How well do first-principles methods describe lithium azide (LiN3) (C2/m)?

### Highest zone-center phonon (calculated without LO-TO splitting)
| source | value | notes |
|---|---|---|
| HSE06 | 2253 cm⁻¹ | calculated |
| measured | 2092 cm⁻¹ | infrared-active asymmetric azide stretch |

### Formation energy
| source | value | notes |
|---|---|---|
| PET-OMat-S (machine-learned potential) | -0.235 eV/atom | calculated |
| HSE06 | -0.043 eV/atom | calculated |
| PBE | -0.104 eV/atom | calculated |
| r2SCAN | -0.17 eV/atom | calculated |
| PBEsol | -0.202 eV/atom | calculated |
| r2SCAN+rVV10 | -0.214 eV/atom | calculated |
| measured | 2.6 kcal/mol, or 0.0282 eV/atom | formation enthalpy, 298 K |
| measured | 10.79 kJ/mol, or 0.02797 eV/atom | formation enthalpy, thermochemical measurement |

### Density
| source | value | notes |
|---|---|---|
| r2SCAN | 1.85 g/cm³ | calculated |
| HSE06 | 1.84 g/cm³ | calculated |
| PBE | 1.78 g/cm³ | calculated |
| measured | 1.83 g/cm³ | monoclinic |
| measured | 1.84 g/cm³ | monoclinic |
| measured | 1.8 g/cm³ | - |